First-principles data

BeHg3S4 in I-42m; GGA-PBEsol; θD from elastic constants: 216.9 K
Mn3FeSn2F12 in C2; r²SCAN; formation energy: -2.6 eV atom⁻¹
KMoOsO6 in P-31c; N12; density of states N(E) averaged over approximately EF ± 0.4 eV: 0.370 states/eV per atom; spin polarisation of the electronic states near the Fermi level: 17.34 %; largest single-site spin moment (m_max): 1.562 μ_B
SrCu2SiS4 in I-42m; HSE; calculated VBM–CBM gap: 2.5 eV [lab value: SrCu2SiS4 (trigonal): band gap 3.04 eV]
Ga2AlB2N5 in R3m, at 9 GPa; LAK; calculated Eg^dir: 4.117 eV
Na6Si2O7 in P2/c, biaxially strained by +1% in the (001) plane; GW (G₀W₀@r2SCAN); calculated VBM–CBM gap: 6.1 eV
Ga4AlN2As3 in R3m, at 5 GPa; GGA-PBEsol; density of states N(E) averaged over approximately EF ± 0.2 eV: 0.083 states/eV per atom
Ru4PtNi in Pm, ordered variant in Amm2; GGA-PBEsol; density of states N(E) averaged over approximately EF ± 0.4 eV: 1.145 states/eV per atom
LaYSbBi in R3m, +1% axial strain in the [11-20] direction; r2SCAN+D3(BJ)-ATM+SOC; density of states N(E) averaged over approximately EF ± 0.2 eV: 0.135 states/eV per atom
CoPd5 in Cmmm, under 2.5 GPa; r²SCAN; distance from Co to its farthest first-shell neighbor: 2.721 Å; volumetric change: -1.318 %
Ba2Sr2Se3Te in Pmmm; AM05; calculated Eg^dir: 2.147 eV
LuHBrI in P-3m1; MS-B86bl; average electron effective mass: 0.76 mₑ
ordered Zr0.5Ti1.5B in P-1, biaxially strained by +1.5% in the (100) plane; MN15-L; density of states N(E) averaged over approximately EF ± 0.4 eV: 0.668 states/eV per atom
Ti2MnRh2CuGa2 in P-4m2; GGA-PBEsol; lowest optical phonon frequency at Γ (imaginary shown as negative): 111.4 cm⁻¹
LaSH in P-6m2, under 3 GPa; GGA-PBEsol; calculated Eg^dir: 2.207 eV
KTaN2 in Fd-3m; r²SCAN; formation energy: -1.0 eV atom⁻¹
MnFeSi2 in P21; r²SCAN; magnetic moment per atom: 0.8 μB/atom
PS2 in P-3m1; r2SCAN+D3(BJ); ρ: 2.963 g/cm³; average nearest-neighbor distance: 2.314 Å; length of lattice vector a: 3.259 Å; c-axis length: 5.792 Å; mean P-site bond distance (CN = 6): 2.314 Å
C9H5N in P-1, -0.75% biaxial strain in the (001) plane; PET-OMAD-S+D3(BJ) (machine-learned potential); E_strained − E_unstrained: 0.120 meV/atom; ⟨σ∥⟩ (tension positive): -0.155 GPa
NbCoCu4 in F-43m; BEEF-vdW (remark: doubtful: the average over energy may be far from the value at the Fermi level itself, and can even change the other way); density of states N(E) averaged over approximately EF ± 0.2 eV: 0.397 states/eV per atom
Hf2ReS3Se3 in Cm, biaxially strained by +0.5% in the (001) plane; r2SCAN+D3(BJ); mean atomic volume: 22 Å³/atom
HfVSi in P4/nmm; HSE (remark: doubtful: it includes the strain energy of another functional's geometry); formation energy: -0.9 eV atom⁻¹
Hf2TiSiC4 in P3m1, 30% unlike-species pairs, P3m1 ordering; HSE; mean atomic volume: 14 Å³/atom
SbPTe3 in C2/m; MS0; calculated VBM–CBM gap: 0.0 eV
Pb2ZnWO6 in I4/m; GGA-PBEsol; mean atomic volume: 13 Å³/atom
Ta5Mn4Fe in P4/mmm, under 16 GPa; TPSS; calculated VBM–CBM gap: 0.0 eV
NbRu2Al in P4/mmm, 33% unlike-species pairs, P4/mmm ordering; r²SCAN; mean atomic volume: 15 Å³/atom [lab value: NbRu2Al (Fm-3m): volume 14.43 Å³/atom (diffraction)]
Hg2Cd2S3Te in P4mm; HSE; density of states N(E) averaged over approximately EF ± 0.2 eV: 0.105 states/eV per atom
Ag2MnSiSSe3 in Cm; HSE (remark: doubtful); harmonic mean of the directional hole effective masses: 0.395 mₑ
Ba3GeS4 in P4/mmm; PET-OMat-S (machine-learned potential); mean atomic volume: 31 Å³/atom
PdCu2Zn2 in R-3m; PET-OMat-S (machine-learned potential); isotropic shear modulus μ (Hill approximation): 31.04 GPa; Young's modulus E in the Hill approximation: 85.98 GPa; C11: 203.5 GPa; C12: 98.06 GPa; C13: 86.03 GPa; C33: 179.0 GPa
SrRh2SiGe in I4mm; SCAN (remark: doubtful: it includes the strain energy of another functional's geometry); formation energy: -1.0 eV atom⁻¹